Computed values

BaMnTaO₅ [C2/m, #12]
functional: r2SCAN+U
cell volume per atom: 12.7 A^3/atom

CaF₂ [P4/nmm, #129]
functional: DFT-r2SCAN
cell volume per atom: 12.7 A^3/atom
experimental value: CaF2 (Fm-3m): volume 13.59 Å³/atom (diffraction)